Calculated properties

LaPd₂Al₃ (space group P6/mmm, No. 191) by DFT-PBEsol -> volume 18.2 Å^3/atom; vs experiment: volume = 18.51 Å³/atom (diffraction)
Au7GeSi (space group P3m1) by DFT-PBE -> volume 18.0 Å^3/atom
LiAsF₆ (lithium hexafluoroarsenate(V)) (space group R3̄, No. 148), -2% uniaxial strain parallel to [112̄0] by DFT-PBEsol -> volume 12.0 Å^3/atom
RbKCa₂F₆ (space group Fm3̄m, No. 225), +2% uniaxial strain parallel to [001] by PET-OMat-S (machine-learned potential) -> volume 18.5 Å^3/atom
ZrTi₂N₃ (space group Immm, No. 71) by WC -> volume 10.3 Å^3/atom
TiW₂CN₂ (space group P3m1, No. 156), at 2 GPa by DFT-PBEsol -> volume 11.9 Å^3/atom
WMoN (space group R3m, No. 160) by AM05 -> volume 11.8 Å^3/atom
Al₄MgZnO₈ (space group F4̄3m, No. 216), biaxial ε∥ = +2%, (111) plane by rigid-ion Morse (force field) -> volume 9.6 Å^3/atom
Bi (elemental bismuth) (space group P4/nmm, No. 129) by PET-OMat-S (machine-learned potential) -> volume 35.2 Å^3/atom; vs experiment: Bi (R-3m): volume = 34.99 Å³/atom (4 K, diffraction)
InAlN₂ (space group P3m1, No. 156), biaxial ε∥ = -3%, (0001) plane by DFT-PBE -> volume 12.7 Å^3/atom
Zn₃SeTe₂ (space group C222, No. 21) by DFT (r2SCAN) -> volume 24.1 Å^3/atom
CrCoB₂ (space group Amm2, No. 38) by DFT-PBE -> volume 8.1 Å^3/atom
NbSTe (space group P-6m2) by r2SCAN+D3(BJ) -> volume 22.7 Å^3/atom
Mg4Se3Te (space group P3m1) by DFT-PBEsol -> volume 27.8 Å^3/atom
GaAlO₃ (space group R3c, No. 161), -1% uniaxial strain parallel to [0001] by SevenNet-l3i5 (machine-learned potential) -> volume 9.3 Å^3/atom
ZnSiO₃ (zinc metasilicate) (space group C2/m, No. 12) by DFT (r2SCAN) -> volume 9.4 Å^3/atom; vs experiment: ZnSiO3 (C2/c): volume = 11.05 Å³/atom (diffraction)
CoAgAlAs (space group Pm), -2.25% biaxial strain in the (001) plane by PET-OMat-S (machine-learned potential) -> volume 15.4 Å^3/atom
Fe₅Co₂Pd₂Ni (space group Amm2, No. 38), -1% uniaxial strain parallel to [100] by DFT-PBEsol -> volume 11.9 Å^3/atom
In₈P₅As₃ (space group Pm, No. 6), +0.8% uniaxial strain parallel to [100] by GFN1-xTB (tight binding) -> volume 27.2 Å^3/atom
BiSc2InN4 (space group P4/mmm), +2% biaxial strain in the (001) plane by DFT-PBEsol -> volume 13.3 Å^3/atom
NaLiNb₂O₆ (space group R3, No. 146) by DFT (LDA) -> volume 11.5 Å^3/atom
Cu₂CdPb (space group Fm3̄m, No. 225) by DFT-PBEsol -> volume 17.7 Å^3/atom
TaNbW2 (space group P2/m), -2% uniaxial strain along [100] by DFT-PBEsol -> volume 16.4 Å^3/atom
Hf₂ZrTiO₈ (space group R3m, No. 160) by SevenNet-0 (machine-learned potential) -> volume 10.7 Å^3/atom
tetragonal germanium(IV) sulfide (space group I4̄2d, No. 122) by PBE+D3(BJ) -> volume 22.9 Å^3/atom; vs experiment: volume = 22.88 Å³/atom (diffraction)
Ti₂Si₃C₃Sn₂ (space group P3m1, No. 156) by DFT-PBEsol -> volume 15.2 Å^3/atom
W3NbS4Te4 (space group Pm) by PBE+D3(BJ) -> volume 21.6 Å^3/atom
NaSbTe2 (space group P3m1) by PBE+D3(BJ) -> volume 37.9 Å^3/atom
AgCu2Ga (space group F-43m) by optB88-vdW -> volume 14.5 Å^3/atom
fcc wolfram by DFT-PBE -> volume 16.4 Å^3/atom; vs experiment: W (Im-3m): volume = 15.85 Å³/atom (diffraction)
TaSi₂CGe₂ (space group Imm2, No. 44) by PET-OMat-S (machine-learned potential) -> volume 17.8 Å^3/atom
CdMnS₂ (space group C2/m, No. 12), biaxial ε∥ = +3%, (001) plane by DFT-PBE -> volume 19.9 Å^3/atom